Calculated properties

| Formula | Symmetry | Case | Theory | Remark | Result | experiment |
|---|---|---|---|---|---|---|
| La2AuP2O | C2/m | - | r2SCAN+rVV10 | - | formation energy -2.0 eV atom⁻¹ | - |
| Ca₃ZnN₄ | P4/mmm, tetragonal | - | r2SCAN | - | net magnetic moment μ 0.0 μ_B/atom | - |
| petedunnite (CaZnSi₂O₆) | - | - | PBE | - | calculated smallest direct gap 4.20 eV | - |
| monoclinic Tm₂O₃ | - | - | r2SCAN | 4f moments left out | net magnetic moment μ 0.0 μ_B/atom | - |
| CuZn₂AlSe₄ | I-4, tetragonal | - | HSE06 | - | calculated smallest direct gap 2.25 eV | - |
| CsAgZnS₂ | Cmme, orthorhombic | - | r2SCAN+rVV10 | - | density 4.79 g/cc; decomposition energy (negative if stable) -10 meV atom⁻¹; E_coh per atom 3.29 eV atom⁻¹ | - |
| YbNiSi₂ | Cmcm, orthorhombic | - | r2SCAN | - | net magnetic moment μ 0.0 μ_B/atom | - |
| MnO | I-4m2, tetragonal | - | PBE+U | - | atomic volume 14 Å3/atom | MnO (Fm-3m): volume 11.02 Å³/atom (diffraction) |
| Sb₂Te₂S | R-3m, rhombohedral | - | r2SCAN+rVV10 | - | formation energy -0.2 eV atom⁻¹ | - |
| LiTlBeF₄ | P6₃, hexagonal | - | HSE06 | - | calculated band-gap energy 6.5 eV | - |
| KLiTe | P4/nmm, tetragonal | - | AFQMC on the volume (against r2SCAN+rVV10) | - | AFQMC volume correction 0.0 % | - |
| LaRhTe | P3m1, trigonal | - | r2SCAN | - | atomic volume 25 Å3/atom | - |
| Li2Si3O7 | C2 | - | r2SCAN | - | atomic volume 13 Å3/atom | Li2Si3O7 (Pbcm): volume 11.95 Å³/atom (298 K, diffraction) |
| CaLa₂VO₆ | P2₁/c, monoclinic | double counting: following, kelvin: 600 | PBEsol+DMFT at 600 K | - | share of the density of states projected onto magnetic ions at the poorer edge of that gap 79 % | - |
| Sr₂AgSb | Fm-3m, cubic | - | r2SCAN+rVV10 | - | shear modulus G 25 GPa; Young's modulus E 62 GPa | - |
| KCr₂Cl₅ | P4/mmm, tetragonal | - | PBE | - | largest local moment 2.91 Bohr magnetons; net magnetization 0.00 T; ferromagnetic stabilization energy relative to the lowest competing magnetic order -337.3 meV per magnetic atom | - |